- Ba4O12Ti3Zr in R-3m: GW (G0W0 from r2SCAN) calculated direct gap E_g^dir 4.03 eV, quasi-particle pole strength at the valence band top 0.74, CBM quasiparticle weight Z 0.77, calculated E_gap with SO coupling 4.03 eV, calculated direct band gap with SOC 4.03 eV
- MoS4W in Cmm2: GW (G0W0 from r2SCAN) calculated direct gap E_g^dir 2.18 eV, quasi-particle pole strength at the valence band top 0.75, CBM quasiparticle weight Z 0.76, calculated E_gap with SO coupling 1.46 eV, calculated direct band gap with SOC 2.01 eV; vs experiment: Mo0.5W0.5S2 (alloy, P63/mmc): smallest direct gap 1.86 eV (300 K, A exciton transition energy, exciton binding not added); MoS4W (alloy, P63/mmc): band gap 1.4 eV (photoluminescence at ambient conditions)
- MoS4Se2W2 in P3m1: HSE06 calculated direct gap E_g^dir 1.00 eV, calculated E_gap with SO coupling 0.71 eV, calculated direct band gap with SOC 0.71 eV
- CoO4SrY in I4mm: HSE06 calculated direct gap E_g^dir 3.15 eV, calculated E_gap with SO coupling 3.01 eV